DFT results

formula	space group	case	method	remark	computed minimum vertical gap between the valence and conduction bands [eV]	experimental value
PbO-type iron(II) telluride	-	-	HSE06+D3	D3 may have made this false	1.05	-
rhombohedral bismuth telluride	R-3m	on the r2SCAN+rVV10 structure	B3LYP	it relaxed far from the starting structure	1.22	smallest direct gap 0.18 eV
CsBiGeS4	P21/c	-	r2SCAN+rVV10	-	2.24	-
HgYCsSe₃	Cmcm	-	BEEF-vdW	-	1.43	band gap 2.54 eV (single crystal, (001) face, single-crystal optical absorption)
Eu2W3O12	C2/c	-	HSEsol	-	3.45	-
arsenic triiodide (AsI₃)	R-3	on the r2SCAN+rVV10 structure	GLLB-SC	-	3.34	-
Hg₃Bi₂S₂Cl₈	C2/m	-	HSE06, corrected for spin-orbit coupling	-	3.52	band gap 3.26 eV (optical measurement)
spinel cadmium chromium selenide	Fd-3m	-	HSE06+D3	D3 may have made this false	1.52	band gap 1.3 eV (spinel, 298 K, approximate)
PbCsI₂Br	Pnma	-	PBE	-	1.91	-
alpha-molybdenum(VI) oxide	Pnma	on the r2SCAN+rVV10 structure	HSE06	it relaxed far from the starting structure	4.23	MoO3 (orthorhombic alpha-MoO3, Pnma): smallest direct gap 3.2 eV (nanostructure, diffuse reflectance spectroscopy)
Ce₁₅B₈N₂₅	R-3c	-	PBE0	-	1.09	-
CdCl2-type cobalt(II) chloride	-	-	HSE06+D3	D3 may have made this false	4.22	optical gap 3.35 eV (single crystal, charge-transfer absorption edge)